Calculations on GaAlO3 (space group R3c) (at 10 GPa) with GW (G0W0 from PBE) yield a calculated energy band gap of 6.71 eV. In experiments on GaAlO3 (alloy, R-3c), the band gap is 6.45 eV (film, XPS energy-loss onset).